Computed values

Ni$_{2}$MnSb (Pm$\bar{3}$m, No. 221), ε$_{biax}$ = -1.2% in the (001) plane
functional: DFT (PBEsol)
ρ: 8.888 g/cm^3
mean distance to the closest neighbouring atom: 2.520 angstrom
distance from nickel to the closest atom in its first coordination shell: 2.422 angstrom
longest Ni bond length in the first coordination shell: 2.840 angstrom
ε$_{zz}$ (z normal to the (001) plane): 1.883 %

Rb3ClBr2 (P-3m1)
functional: DFT (LDA)
isotropic shear modulus μ (Hill approximation): 8.65 GPa
Young's modulus (Voigt–Reuss–Hill average): 22.62 GPa
elastic stiffness c11: 30.87 GPa
elastic stiffness c12: 10.90 GPa
elastic stiffness c13: 16.76 GPa

CrSn$_{2}$O$_{6}$ (P4$_{2}$/mnm, No. 136)
functional: DFT (r2SCAN)
average volume per atom: 11.2 Å³ per atom

Ge$_{2}$Nb$_{2}$O$_{7}$ (C2/m, No. 12)
functional: DFT (r2SCAN)
remark: doubtful
average electron effective mass: 0.97 m_0

KHBr$_{2}$ (I4/mcm, No. 140)
functional: hybrid DFT (HSE06)
average electron effective mass: 0.35 m_0

InGaP$_{2}$ (P3m1, No. 156), ε$_{biax}$ = -1.5% in the (0001) plane
functional: DFT (r2SCAN)
average volume per atom: 22.4 Å³ per atom

TiPdGe (P$\bar{6}$2m, No. 189), [0001] axis strained uniaxially by +0.8%
functional: HSE12s
density of electronic states g(E) within roughly 0.2 eV on either side of the Fermi level: 0.228 states/eV per atom
E(ε) − E(0): 0.421 meV atom⁻¹
uniaxial normal stress (compression negative): 0.988 GPa

InHBr2 (I4/mcm)
functional: DFT (r2SCAN)
calculated minimum direct band gap: 1.589 eV

AuCu3-type YSn$_{3}$ (Pm$\bar{3}$m, No. 221)
functional: AM05
remark: without LO-TO splitting
highest-frequency Γ mode without LO–TO splitting: 153 1/cm

FeZn$_{2}$InN (P4/mmm, No. 123)
functional: DFT (PBEsol)
remark: not the ground state; without LO-TO splitting
highest-frequency Γ mode without LO–TO splitting: 672 1/cm

C2H3N (P21/c), at 1.5 GPa
functional: rVV10
average volume per atom: 8.9 Å³ per atom
experiment: C2H3N (P21/c) at ambient pressure: volume 9.72 Å³/atom (293 K, diffraction)

ZrTiSi$_{2}$ (Pmm2, No. 25), at a pressure of 3 GPa
functional: SCAN
calculated energy gap: 0.00 eV

Ni7Sb (Fm-3m)
functional: PET-OMat-S (machine-learned potential)
minimum optical phonon frequency ω$_{min}$ at the Γ point (imaginary modes negative): 98.39 1/cm

AuCuFe$_{2}$O$_{4}$ (P$\bar{6}$m2, No. 187)
functional: LAK
maximum local spin moment: 4.138 μB

PdAu$_{2}$In$_{4}$ (R$\bar{3}$m, No. 166)
functional: vdW-DF-C09
calculated energy gap: 0.00 eV

NpNi$_{2}$Ge$_{2}$ (I4/mmm, No. 139)
functional: DFT (PBEsol)
remark: not the ground state
net spin moment: 0.75 μB per atom

Mg$_{2}$MoInO$_{6}$ (R3, No. 146), ε$_{biax}$ = +1% in the (0001) plane
functional: hybrid DFT (HSE06)
average volume per atom: 11.2 Å³ per atom

kyanite (Al$_{2}$SiO$_{5}$), uniaxial ε_[010] = +3%, ε$_{⊥}$ = 0
functional: DFT (r2SCAN)
calculated energy gap: 6.35 eV
experiment: unstrained Al2SiO5 (kyanite, P-1): band gap 9.4 eV (300 K, normal-incidence specular reflectance)

SnGeO$_{4}$ (Cmmm, No. 65), ε$_{biax}$ = -1.2% in the (100) plane
functional: sX-LDA
calculated energy gap: 3.04 eV

C$_{10}$H$_{6}$As$_{4}$O$_{4}$ (Fmmm, No. 69), ε$_{biax}$ = -1.2% in the (001) plane
functional: DFT (r2SCAN)
density of electronic states g(E) within roughly 0.4 eV on either side of the Fermi level: 0.056 states/eV per atom

Y$_{2}$Zn$_{17}$ (R$\bar{3}$m, No. 166), ε$_{biax}$ = +2.4% in the (0001) plane
functional: DFT (LDA)
average volume per atom: 14.6 Å³ per atom
experiment: unstrained Y2Zn17 (R-3m): volume 16.07 Å³/atom (diffraction)

C$_{4}$H$_{12}$F$_{4}$O$_{2}$Te$_{2}$Pb$_{2}$ (P$\bar{1}$, No. 2), at a pressure of 4.5 GPa
functional: SG4
average electron effective mass: 0.76 m_0

MgCdS$_{2}$ (P3m1, No. 156)
functional: rMS-RPBEl
E$_{f}$: -0.99 eV atom⁻¹

CoNiInSb (Pmma, No. 51), ε$_{biax}$ = +1.5% in the (100) plane
functional: DFT (PBEsol)
average volume per atom: 17.0 Å³ per atom

Fe$_{2}$V$_{3}$CGe$_{3}$ (P6$_{3}$/mcm, No. 193)
functional: DFT (PBE)
net spin moment: 0.00 μB per atom

In$_{3}$Al$_{2}$P$_{3}$As$_{2}$ (R3m, No. 160), ε$_{biax}$ = -2.4% in the (0001) plane
functional: DFT (PBEsol)
average electron effective mass: 0.07 m_0

VNi$_{2}$Al (P4/mmm, No. 123), (001) biaxial strain, ε$_{∥}$ = +2%, ε$_{⊥}$ = 0
functional: DFT (r2SCAN)
mean distance to the closest neighbouring atom: 2.512 angstrom
distance from aluminum to the closest atom in its first coordination shell: 2.488 angstrom
longest Al bond length in the first coordination shell: 2.703 angstrom

Hf$_{5}$Ga$_{4}$ (P6$_{3}$/mcm, No. 193), in the unit cell of Hf$_{5}$Al$_{4}$
functional: DFT (r2SCAN)
bulk modulus B$_{0}$: 114 GPa

Li$_{3}$AsO$_{4}$ (P$\bar{4}$3n, No. 218), ε$_{biax}$ = +3% in the (001) plane
functional: rMGGAC
lowest photon energy hν with α ≥ 10 μm⁻¹: 6.008 eV
589 nm reflectivity: 6.329 %
refractive index at a wavelength of 589 nm: 1.672
589 nm extinction coefficient: 0.000
refractive index at a wavelength of 193 nm: 2.027
193 nm extinction coefficient: 0.255

Sc$_{4}$AsSb$_{2}$Bi (P2/m, No. 10), at a pressure of 0.5 GPa
functional: DFT (PBEsol)
density of electronic states g(E) within roughly 0.2 eV on either side of the Fermi level: 0.192 states/eV per atom

Y2Cu2S (P-6m2)
functional: PET-OMat-S (machine-learned potential)
isotropic shear modulus μ (Hill approximation): 25.28 GPa
Young's modulus (Voigt–Reuss–Hill average): 68.45 GPa
elastic stiffness c11: 118.6 GPa
elastic stiffness c12: 71.12 GPa
elastic stiffness c13: 49.54 GPa
elastic stiffness c33: 125.7 GPa

TiPd2Ag4 (C2/m), +1% uniaxial strain along [010]
functional: EAM (force field)
remark: doubtful: it relaxed to a cell whose proportions differ from the given one's by over 8%
E(ε) − E(0): 0.251 meV atom⁻¹
uniaxial normal stress (compression negative): 0.501 GPa